Within PBEsol, monoclinic Fe5SnN6 in C2/m is found to have a V/N of 9.0 Å³ per atom. Within PBE, monoclinic Na2CoHfO4 in C2/m is found to have a V/N of 11.7 Å³ per atom. Within r²SCAN, rhombohedral caesium germanium bromide is found to have a V/N of 36.4 Å³ per atom. rhombohedral ordered AlAs0.5P0.5 in R3m was studied in PET-OMat-S (machine-learned potential), where its V/N equals 22.2 Å³ per atom. tetragonal TlTe (thallium monotelluride) in I4/mcm was studied in PET-OMAD-S (machine-learned potential), where its V/N equals 31.3 Å³ per atom. As measured, it has a volume of 32.37 Å³/atom (diffraction). Within MACE-MPA-0 (machine-learned potential), rhombohedral NiMn in R-3m (biaxial ε_∥ = +1.5%, (0001) plane) is found to have a V/N of 11.7 Å³ per atom. Experiment gives unstrained NiMn (P4/mmm) a volume of 11.89 Å³/atom (diffraction). Within PBE+D3(BJ), PbSnO2 in P4mm (-2% uniaxial strain along [001]) is found to have a V/N of 18.4 Å³ per atom. Within SevenNet-l3i5 (machine-learned potential), M'-gadolinium orthotantalate (biaxial ε_∥ = +1.5%, (100) plane) is found to have a V/N of 13.2 Å³ per atom. In the lab, unstrained GdTaO4 (P2/c) shows a volume of 12.61 Å³/atom (diffraction). Pr2Ni8As in Amm2 was studied in PBE, where its V/N equals 14.9 Å³ per atom. Within r²SCAN, tetragonal Pd3Cu in I4/mmm is found to have a V/N of 14.2 Å³ per atom. trigonal S (sulphur) in P3_121 was studied in MS2, where its V/N equals 30.2 Å³ per atom. Measurements on S (Fddd) find a volume of 25.76 Å³/atom (298 K, diffraction). B2 MgLi in Pm-3m was studied in revPBE, where its V/N equals 20.9 Å³ per atom.